| crystal | symmetry | case | functional | remark | result | measured |
|---|---|---|---|---|---|---|
| NbZr2C2 | Immm | - | DFT (PBEsol) | - | θD from the mean sound velocity 531.3 K | - |
| Al2PAs | Pmn21 | - | MACE-MPA-0 (machine-learned potential) | - | Voigt–Reuss–Hill shear modulus 36.91 GPa; isotropic Young's modulus in the Voigt–Reuss–Hill (VRH) scheme 97.02 GPa; Poisson's ratio (Voigt–Reuss–Hill average) 0.314; HV (empirical estimate) 5.573 GPa; aggregate compressional wave velocity VP 6.737 km/s; shear sound speed (polycrystalline) 3.506 km/s | - |
| Ge3SSe5 | P31m | constrained to the Pt3SSe5 lattice | HSE06+D3(BJ) | - | calculated band gap Eg 0.00 eV | - |
| Al5Ga3N8 | C222 | -1.5% uniaxial deformation along [100] | hybrid DFT (HSE06) | - | atomic volume 8.6 Å³ per atom | - |
| CrFe3 | R-3m | - | BLYP | doubtful | atomic volume 11.9 Å³ per atom | - |
| Sr2Te3 | P-1 | constrained to the Sr2Se3 lattice | hybrid DFT (HSE06) | - | mean NN distance 2.948 Å; average first-shell bond length around the Te site 2.890 Å | - |
| Hf3Pt5 | Pbam | - | PET-OMAD-S (machine-learned potential) | - | atomic volume 17.1 Å³ per atom | - |
| SrSiF | R-3m | - | DFT (r2SCAN) | - | shear sound speed (polycrystalline) 3.357 km/s; θD from the mean sound velocity 407.4 K | - |
| YCu3P2 | P-3m1 | - | DFT (r2SCAN) | - | DOS near EF (about ±0.2 eV) 0.065 states/eV per atom; Voigt–Reuss–Hill shear modulus 28.74 GPa; isotropic Young's modulus in the Voigt–Reuss–Hill (VRH) scheme 79.96 GPa; elastic stiffness constant C11 230.8 GPa; elastic stiffness constant C12 93.77 GPa; elastic stiffness constant C13 74.93 GPa | - |
| NiPt | Amm2 | +1% uniaxial deformation along [001] | WC | - | DOS near EF (about ±0.2 eV) 1.701 states/eV per atom; spin polarization P close to the Fermi level -68.37 %; largest atomic spin magnetic moment 0.827 μ_B | unstrained Ni0.5Pt0.5 (alloy, Fm-3m): ordered moment = 0.28 μB (for Ni, magnetic diffuse neutron scattering) |
| C16Co3CrNO14 | P21/m | - | rVV10 | - | atomic volume 15.3 Å³ per atom | - |
| V3GeN | Cmcm | (001) biaxial strain, ε = +2.4% | CHGNet 0.3.0 (machine-learned potential) | - | total energy per atom referenced to zero strain 4.414 meV per atom; mean in-plane normal stress in the tension-positive convention 2.585 GPa | - |
| CsAgRuCl6 | P312 | - | HLE17 | doubtful: the cells may be in different spin or electronic states, so their differences needn't come from the stated change | largest atomic spin magnetic moment 1.494 μ_B | - |
| Sc5Sb4S | Immm | -0.8% uniaxial deformation along [010] | PET-MAD-S 1.6 (machine-learned potential) | - | atomic volume 23.9 Å³ per atom | - |
| GeSb4Se7 | P-3m1 | - | r2SCAN+rVV10 | - | density 5.859 g/cc; mean NN distance 2.812 Å; a 4.019 Å; lattice parameter c 22.54 Å; mean Ge-site bond distance (CN = 6) 2.810 Å | - |
| SrMg2PbGe | I4mm | - | DFT (r2SCAN) | - | density 5.244 g/cc; mean NN distance 2.940 Å; a 4.623 Å; lattice parameter c 36.98 Å; mean Pb-site bond distance (CN = 5) 2.954 Å | - |
| Mo3NP | Cmcm | constrained to the Cr3NP lattice | hybrid DFT (HSE06) | - | DOS near EF (about ±0.2 eV) 0.439 states/eV per atom | - |
| MgLa2ZrO6 | R-3 | (0001) biaxial strain, ε = +0.5% | DFT (PBEsol) | - | electron band mass 1.98 m0 | - |
| FeZr2Ga2 | P4/mbm | - | MS-PBEl | - | total magnetic moment per atom 0.29 μ_B/atom | - |
| CoNi2In3 | P4/mmm | - | WC | - | DOS near EF (about ±0.2 eV) 0.600 states/eV per atom; spin polarization P close to the Fermi level -12.98 %; largest atomic spin magnetic moment 0.680 μ_B | - |
| α-NbO2 | I41/a | at 1.5 GPa | DFT (PBEsol) | - | atomic volume 11.5 Å³ per atom | NbO2 (I41/a) at ambient pressure: volume = 11.68 Å³/atom (diffraction) |
| CaHfN2 | I41/amd | - | PET-MAD-S 1.6 (machine-learned potential) | without LO-TO splitting | ω_max(Γ) 561 1/cm | - |
| CsRbLi2SnO4 | P-1 | - | mBJ | - | calculated band gap Eg 4.60 eV | - |
| L10 MnRh | - | constrained to the VRh lattice | DFT (r2SCAN) | - | DOS near EF (about ±0.2 eV) 1.104 states/eV per atom; average vF 3.962 10⁵ m/s; spin polarization P close to the Fermi level 46.12 %; largest atomic spin magnetic moment 3.881 μ_B | unstrained MnRh (tetragonal CuAu (L1_0) type, P4/mmm): ordered moment = 2.3 μB (for Mn, 77 K, neutron diffraction) |